According to SevenNet-l3i5+D3(BJ) (machine-learned potential), NaLiSbNbO$_6$ in R3, #146 has a bulk modulus B of 142 GPa. According to SevenNet-l3i5 (machine-learned potential), CuGaO$_2$ in P3m1, #156 has a bulk modulus B of 114 GPa. When CuGaO2 (delafossite, R-3m) is measured, the bulk modulus is 202 GPa (powder). At the MACE-MPA-0+D3(BJ) (machine-learned potential) level, indium gallium aluminum selenide (InGaAl2Se6) in R3 shows a bulk modulus B of 72 GPa. According to PET-OMat-S (machine-learned potential), RuPdNiSi$_6$ in Imm2, #44 has a bulk modulus B of 145 GPa. According to PBEsol, GeO in Fm$\bar{3}$m, #225 has a bulk modulus B of 126 GPa. At the PBE+D3(BJ) level, Sc$_2$S$_2$Se in P$\bar{3}$m1, #164 shows a bulk modulus B of 28 GPa. According to MACE-MPA-0 (machine-learned potential), In$_6$P$_5$N in P31m, #157 has a bulk modulus B of 71 GPa. According to GFN1-xTB (tight binding), In3P2As in P3m1 has a bulk modulus B of 62 GPa.